Calculated properties

crystal, space group, case, experimental value, functional, result
orthorhombic KLaHf2O6, No. 38, -, -, AM05, theoretical VBM–CBM gap 3.4 eV
Mg3CdZn4O8, Pm, +2.4% biaxial strain in the (001) plane, -, r²SCAN, length of lattice vector a 5.364 Å; lattice constant b 6.780 Å; length of lattice vector c 5.538 Å; density ρ 4.740 g/cm³; average distance from each atom to its closest neighbor 1.990 Å; smallest first-neighbour distance of cadmium 2.176 Å
L12 ScPt3, -, -, volume 15.50 Å³/atom (diffraction), SevenNet-0 (machine-learned potential), average volume per atom 16 Å3/atom
rhombohedral SrZrPt2Bi2, No. 160, ε_biax = +1.5% in the (0001) plane, -, RPBE, density of states N(E) averaged over approximately E_F ± 0.2 eV 0.093 states/eV per atom